Computed values

Within v2-sregTM, the (001) face of orthorhombic BaPd4B (No. 62) (film 6.0 angstroms in thickness) is found to have a density of states within about 0.2 eV of the Fermi level of 0.336 states/eV per atom. Within SCAN+rVV10, the (100) face of tetragonal VCuAl (No. 129) (film 7.6 angstroms in thickness) is found to have a work function of 3.91 eV. Within mBEEF, a Li_Zn center (site 2 of 2) in orthorhombic ordered Cd0.25Zn0.75Se (No. 25) (on 1 of 12 sublattice sites) (remark: doubtful: it includes the strain energy of another functional's geometry) is found to have a substitution energy of 0.08 eV. Within HSEsol, the (100) face of tetragonal SrTiNiAs2 (No. 119) (film 5.9 angstroms in thickness) is found to have a theoretical band gap of 0.00 eV. Within GGA-PBEsol, hexagonal RhCu3Ga3 (No. 176) is found to have a volume of 13.0 Å³ per atom. A Se_O center in orthorhombic Hf2O (No. 58) (on 1 of 8 sublattice sites) was studied in r²SCAN, where its density of states within about 0.4 eV of the Fermi level equals 0.325 states/eV per atom. Within LDA, a neutral Nb_Rh center (site 1 of 4) in triclinic Nb3Rh7 (No. 2) (Nb-rich limit, 30-atom supercell) (remark: doubtful: it includes the strain energy of another functional's geometry) is found to have a formation energy of 0.10 eV. tetragonal Fe4Pt (No. 87) was studied in GGA-PBEsol, where its formation energy equals -0.05 eV per atom. A neutral I vacancy (site 1 of 2) in NbOBrI2 (C2) (30-atom cell) was studied in r2SCAN+D3(BJ)-ATM, where its net spin moment of the cell equals 1 μB. Within r²SCAN, orthorhombic CsKNiCl5 (No. 44) is found to have a density of 2.774 g/cm³, a mean distance to the nearest neighbour of 2.544 Å, a lattice constant a of 6.968 Å, a lattice constant b of 7.297 Å, a lattice constant c of 9.606 Å and a mean distance from K to its 10 nearest neighbours of 3.496 Å. A Ru_Al center (site 1 of 3) in h-TiAl2 (4.17% Ru doping) was studied in GGA-PBEsol, where its density of states within about 0.4 eV of the Fermi level equals 0.557 states/eV per atom. Within SOGGA11, triclinic Be2Ge2PSbAs2 (No. 1) (remark: doubtful: it includes the strain energy of another functional's geometry) is found to have a formation energy of -0.14 eV per atom. Within LDA, the (100) face of tetragonal ordered Hg0.75Zn0.25Se (No. 121) (film 9.0 angstroms in thickness) (remark: doubtful: it includes the strain energy of another functional's geometry) is found to have a surface energy of 0.78 J/m². Within GGA-PBEsol, a slab cut parallel to the (111) plane of Fr2WBr6 (slab thickness of about 12 Å, indexed in the ordered cell, Br atoms nearest the surface replaced with Cl) is found to have a mean distance to the nearest neighbour of 2.709 Å, a height between the outermost atoms of 8.896 Å and a distance from a replaced site to the nearest atom of the rest of the film of 2.367 Å. A neutral Ti_Au center in orthorhombic Ti3AuC (No. 63) (30-atom supercell, elemental reference states) was studied in HSE (remark: doubtful: it includes the strain energy of another functional's geometry), where its formation energy equals 1.92 eV. Within GGA-PBEsol, the (001) face of monoclinic Co4PtNi8 (No. 12) (film 10.2 angstroms in thickness) is found to have a surface energy of 3.09 J/m². stannite-type copper cadmium tin sulfide was studied in PBE0, where its theoretical gap between filled and empty levels equals 1.703 eV. Within r²SCAN, the (10-11) face of rhombohedral Ni2Se3 (No. 167) (film 5.0 angstroms in thickness) is found to have a density of states within about 0.2 eV of the Fermi level of 0.680 states/eV per atom. A Rh_Si center in orthorhombic Si2CN4 (No. 41) (6.25% Rh doping) was studied in GGA-PBEsol, where its net spin moment of the cell equals 1 μB and its largest spin moment on one atom equals 0.350 μB. Within r2SCAN+D3(BJ), triclinic Ta2AgF12 (No. 2) is found to have a lattice constant a of 4.993 Å, a lattice constant b of 5.446 Å, a lattice constant c of 8.834 Å, a density of 5.486 g/cm³, a mean distance to the nearest neighbour of 1.925 Å and a mean distance from Ta to its 6 nearest neighbours of 1.922 Å. Experimentally, it has a = 9.044, b = 5.596, c = 5.198 Å (diffraction, on the paper's own axes). Within r²SCAN, a Bi_Se center (site 3 of 5) in trigonal Cd7ZnSe5Te3 (No. 156) (on 1 of 15 sublattice sites) is found to have a substitution energy of 2.67 eV. The (101) face of tetragonal MgSc4Ag5 (No. 123) (film 9.8 angstroms in thickness) was studied in r2SCAN+D3(BJ)-ATM, where its surface energy equals 1.60 J/m². monoclinic Sr2Mg2AgAu3Zn2 (No. 5) was studied in GGA-PBEsol, where its volume equals 21.8 Å³ per atom. Within vdW-DF2, a slab cut parallel to the (110) plane of AgIn5 (ca. 9 Å thick, outermost indium exchanged for gallium) is found to have a work function of 4.29 eV. Within HSE, a neutral Vac_Cs center in cubic Cs2AgIrCl6 (No. 225) (supercell size: 30 atoms) is found to have a theoretical widest gap near the Fermi level of 1.454 eV, a theoretical gap between filled and empty levels of 0.000 eV, a net spin moment of the cell of 1 μB and a largest spin moment on one atom of 0.316 μB. monoclinic CoFePtNi (No. 10) was studied in r²SCAN, where its net magnetic moment equals 1.55 μB per atom. As measured, CoFePtNi (alloy, Fm-3m) has a saturation moment per atom of 1.452 μB (50 K, isothermal magnetization). monoclinic ordered Ba2.5Sr2.5Mg (No. 12) was studied in vdW-DF3-opt1, where its density of states within about 0.4 eV of the Fermi level equals 1.462 states/eV per atom. RbAgO2 (Pmmm) was studied in r²SCAN, where its shear modulus (Hill average) equals 23.80 GPa, its Young's modulus (Hill average) equals 61.73 GPa, its Poisson's ratio (Hill average) equals 0.297, its longitudinal speed of sound in a polycrystal equals 3.906 km/s, its transverse speed of sound in a polycrystal equals 2.100 km/s and its elastic Debye temperature equals 269.7 K. Ba2SO5 (C2) was studied in GGA-PBEsol, where its mean electronic relative permittivity equals 3.598 and its long-wavelength refractive index (mean over directions) equals 1.897. Within LDA, a sheet of Sc2BiSbTe6 (Cm) (2 layers) is found to have a theoretical band gap of 0.68 eV. Within GGA-PBEsol, monoclinic AgGaSTe (No. 9) is found to have a bulk modulus of 58 GPa. tetragonal Au4Cu3 (No. 139) was studied in r²SCAN, where its lattice constant a equals 2.948 Å and its lattice constant c equals 24.10 Å.